First-principles data

Formula, Space group, Case, experiment, Method, Calculated band gap [eV]
calcium magnesium silicide (CaMgSi), "F4̄3m, no. 216", -, CaMgSi (Pnma): band gap 0.26 eV (photoemission), GGA-PBEsol, 0.62
(112̄0) Mg₂Cl₃Br surface, "P6̄m2, no. 187", 6.5 Å film, -, HSE03, 4.08